First-principles data

magnesium cadmium telluride (MgCd$_{3}$Te$_{4}$) in I$\bar{4}$2m, (102) surface plane, outermost layer MgCd$_{3}$Te$_{4}$, subsurface MgCd$_{3}$Te$_{4}$ / r²SCAN+rVV10 / tensile surface stress τ averaged over in-plane directions: 0.3 N/m
calcium thiosilicate(100) surface in Pnma, outermost layer Ca, subsurface 2 S, from the bulk band edges / r²SCAN / VBM depth below vacuum: 6.7 eV
Sr4Mn3O10 in Cmce, (010) surface, ending in O over Sr and Mn, from the bulk band edges / HSE / VBM depth below vacuum: 5.1 eV
Sr$_{4}$SeS$_{3}$ in C2/m, F$_{\mathrm{S}}$, Wyckoff site 4i, x = 0.25, y = 0, z = 0.75 / HSE / (1+/0) CTL above the VBM: 3.22 eV / (1+/0) CTL below the CBM: 0.05 eV
ZnInAsTe in R3m, N$_{\mathrm{Te}}$, defect formation energy minimized over growth conditions / r²SCAN+rVV10 with HSE06 band edges / defect formation enthalpy with the Fermi energy at midgap: 2.06 eV
β-silver metavanadate in Cm, electron trapped by its own lattice distortion / r²SCAN / trapping energy: 0.12 eV / E$_{c}$ − E$_{t}$: 0.42 eV / strain energy of the distorted lattice: 0.30 eV
alpha-lead(II) oxide in P4/nmm / r²SCAN+rVV10 / mean atomic volume: 20 Å³ per atom; vs measured: volume 19.67 Å³/atom (182 K, diffraction)
YSc3Se6 in P21/m, interstitial Se / r²SCAN with HSE06 band edges (remark: further charges may be stable) / (2+/0) CTL above the VBM: 0.34 eV / (2+/0) CTL below the CBM: 0.83 eV / (0/2-) CTL above the VBM: 1.06 eV / (0/2-) CTL below the CBM: 0.11 eV
Cu$_{3}$NbSeS$_{3}$(11$\bar{2}$0) surface in R3m, outermost layer half a layer of Cu$_{2}$S$_{2}$, subsurface CuNbSeS, from the bulk band edges / HSE / VBM depth below vacuum: 5.5 eV
silver chromium sulfide (AgCr$_{2}$S$_{4}$) in Fd$\bar{3}$m, (111) surface plane, outermost layer half a layer of S, subsurface Ag / r²SCAN / work function Φ: 5.7 eV
cubic scandium oxide, nearest-neighbor H$_{\mathrm{i}}$–Al$_{\mathrm{Sc}}$ pair / HSE (remark: Al_Sc–H_i(-1) is lower with its parts further apart) / metastable (0/1-) CTL above the VBM: 2.26 eV / metastable (0/1-) CTL below the CBM: 3.43 eV
ilmenite-type ZnTiO3 in R-3, Nb on Ti's site / HSE / (1+/0) CTL above the VBM: 4.05 eV / (1+/0) CTL below the CBM: 0.83 eV / (0/1-) CTL above the VBM: 4.36 eV / (0/1-) CTL below the CBM: 0.52 eV